| Compound | Symmetry | System | Functional | Remark | Result | experimental value |
|---|---|---|---|---|---|---|
| In₂GaAl₃N₆ | P3m1, No. 156 | substitutional carbon impurity at the nitrogen site (site 4 of 6), 1 in 18 | r2SCAN | - | lattice parameter a 3.271 Å; lattice constant c 15.98 Å; mean distance between the dopant and its 4 nearest neighbours 2.014 Å; change in average atomic volume 0.989 % | - |
| GaAlAsSb(11-20) surface | P3m1, No. 156 | 4.2 Å film | PBE+D3(BJ) | - | CBM depth below vacuum 3.60 eV | - |
| In3Al3PAs5 | P3m1 | neutral As-on-In antisite (site 3 of 3), 36-atom cell, from the pure elements | LDA | - | E_f 1.47 eV | - |
| cesium triiodide (CsI₃) | Pnma, No. 62 | - | PET-OMAD-S (machine-learned potential) | - | cell volume per atom 46.2 Å³ per atom | volume 47.45 Å³/atom (diffraction) |
| gold (Au) | Fm-3m, No. 225 | (111) face, 7.1 Å film | LDA | - | electronic DOS in a window of about ±0.2 eV centered on the Fermi energy 0.322 states/eV per atom | - |
| TaNbN2 | Imm2 | (010) surface, 8.6 Å film | LDA | - | work function 5.01 eV | - |
| zirconium carbosulfide MAX phase(11-20) surface | - | 5.1 Å film | r2SCAN | doubtful: it includes the strain energy of another functional's geometry | surface energy γ 2.29 J/m^2 | - |
| TaPtAl₂ | Pmc2₁, No. 26 | - | PBEsol | - | heat of formation -0.45 eV atom⁻¹ | - |
| CuBiOTe | P4/nmm, No. 129 | substitutional phosphorus impurity at the tellurium site, 1 in 8 | PBE+D3(BJ) | doubtful: it includes the strain energy of another functional's geometry | energy of substitution 0.39 eV | - |
| TiRu₂IrO₈ | P2/m, No. 10 | - | PBE | - | Ru–neighbour distance averaged over the 6 closest atoms 1.984 Å | - |
| orthorhombic thallium iodide | - | - | HSE06@PBE | - | computed lowest direct band-gap energy E_dir 2.533 eV | band gap 2.87 eV (single crystal, 2 K, polarised reflectance) |
| ilmenite-type MnNiO₃ | R-3, No. 148 | substitutional magnesium impurity at the manganese site, 25% Mg | PBE | not the ground state | lattice parameter a 4.972 Å; lattice constant c 13.49 Å; mean distance between the dopant and its 6 nearest neighbours 2.068 Å; change in average atomic volume -0.750 % | - |
| manganese arsenide (MnAs) | Pnma, No. 62 | (100) face, 5.4 Å film | PBE | - | net spin moment 1.46 μ_B/atom | - |
| bcc indium | - | - | PET-MAD-S 1.6 (machine-learned potential) | - | cell volume per atom 26.4 Å³ per atom | In (I4/mmm): volume 25.49 Å³/atom (diffraction) |
| Pt3SSe5 | P3m1 | neutral S-on-Pt antisite (site 1 of 3), 36-atom cell | PBE+D3(BJ) | - | mean radial shift ⟨Δr⟩ of the defect's first neighbours (negative if inward) 0.097 Å; largest atomic shift in the host crystal 0.144 Å | - |
| In₅GaN₆(10-10) surface | P31m, No. 157 | 15.6 Å film | optB88-vdW | - | CBM depth below vacuum 5.22 eV | - |